Task: estimate the r²SCAN+rVV10 result for UO<sub>2</sub>F<sub>2</sub> [R-3m].
Answer: atomic volume 15 A^3/atom
In experiments on it, the volume is 16.03 Å³/atom (diffraction).

Task: estimate the r²SCAN and r²SCAN+rVV10 result for Cs2MoO2S2 [P21/c].
Answer: ε<sub>∞</sub> 3.27, ε<sub>ionic</sub> 2.86, refractive index 1.81, refractive index anisotropy (Δn) 0.154, below-gap reflectance 0.083 and high-frequency polarizability α<sub>∞</sub> 20.3 Å³ per formula unit

Task: estimate the r²SCAN result for rocksaline MgMoN<sub>2</sub>.
Answer: Fröhlich coupling constant α<sub>h</sub> 0.28 and electron Fröhlich coupling constant 0.46

Task: estimate the r²SCAN result for zircon-type SmAsO<sub>4</sub>.
Answer: dimensionless Fröhlich coupling strength for electrons 2.01, binding energy of the electron polaron 124 meV, electron polaron mass 0.69 m₀ and effective longitudinal optical phonon frequency 60 meV